| compound | symmetry | method | remark | result | observed |
|---|---|---|---|---|---|
| quartz-type germanium dioxide | - | r2SCAN+D4 | - | formation enthalpy -1.8 eV/atom | formation enthalpy = -132.2 kcal/mol (hexagonal, 298 K) |
| ε-bismuth oxide | - | r2SCAN+rVV10 | - | formation enthalpy -1.3 eV/atom | Bi2O3 (P21/c): formation enthalpy = -573.9 kJ/mol |
| KCuGaF₆ | P-42₁m | r²SCAN | - | theoretical density 3.89 g/cm^3; cohesive energy Ec 4.02 eV/atom | - |
| BaAuTeF | Cmme | r2SCAN+rVV10 | - | theoretical density 7.73 g/cm^3; cohesive energy Ec 4.49 eV/atom | - |
| calcium ferrite (CaFe₂O₄) | R3m | r2SCAN+U | - | formation enthalpy -2.1 eV/atom | CaFe2O4 (Pnma): formation enthalpy = -363.37 kcal/mol (298 K) |
| MgMn2ZnGe2 | P4mm | r²SCAN | - | maximum local magnetic moment 3.48 μ_B; magnetic polarization J 0.00 T; abs(P(EF)) 0.0 %; energy advantage of parallel spin alignment over the best alternative arrangement -81 meV per magnetic atom | - |
| Li3SbS4 | Pban | r2SCAN+rVV10 | - | formation enthalpy -0.9 eV/atom | - |
| NaLiMn2Cl6 | P21212 | r²SCAN | - | volume per atom 21 Å3/atom | - |
| Cu5Mn4F18 | C2 | r²SCAN | the magnetic order is undecided | maximum local magnetic moment 4.14 μ_B; energy advantage of parallel spin alignment over the best alternative arrangement -11 meV per magnetic atom | - |
| KSrNbTcO₆ | F-43m | HSE06 | - | maximum local magnetic moment 1.64 μ_B; magnetic polarization J 0.00 T; energy advantage of parallel spin alignment over the best alternative arrangement -104 meV per magnetic atom | - |
| SrPa2O6 | P3112 | r²SCAN | - | theoretical density 8.76 g/cm^3; E_compound − E_competing phases 7 meV per atom; cohesive energy Ec 7.35 eV/atom | - |
| LuNiSi₂ | Immm | r²SCAN | - | bulk modulus B0 132 GPa | - |
| NdReB2O8 | P-1 | r2SCAN+rVV10 | - | theoretical density 4.90 g/cm^3; E_compound − E_competing phases 33 meV per atom | - |
| Cs₂ThI₃Cl₃ | P3m1 | HSE06 | - | calculated VBM–CBM gap 4.3 eV | - |
| BaCoRuH₆ | Cc | r²SCAN | - | formation enthalpy -0.3 eV/atom | - |
| Li₄Ga₃H₁₂(BH₄) | Pm | r²SCAN | - | formation enthalpy -0.2 eV/atom | - |
| RbCrF₃ | P-62m | r2SCAN+U | - | volume per atom 18 Å3/atom | - |
| CaCd₂P₂ | P-3m1 | r²SCAN | - | magnetization M 0.0 μB per atom | - |
| ScMn₆Zn₂Ge₄ | P6/mmm | r²SCAN | - | formation enthalpy -0.2 eV/atom | - |
| PbCd(CN2)2 | I-42d | r2SCAN+rVV10 | - | volume per atom 15 Å3/atom | - |
| calcium metaborate (CaB₂O₄) | C2/c | r2SCAN+rVV10 | - | shear elastic modulus 42 GPa; Young's modulus 108 GPa | - |
| AgBaSeF | P4/nmm | r²SCAN | - | theoretical density 6.34 g/cm^3; E_compound − E_competing phases -55 meV per atom; cohesive energy Ec 4.36 eV/atom | - |
| CuBe₂AlSe₄ | Pc | HSE06 | - | formation enthalpy -0.9 eV/atom | - |
| HoAu₃ | Pmmn | r²SCAN | - | volume per atom 19 Å3/atom | volume = 19.13 Å³/atom (diffraction) |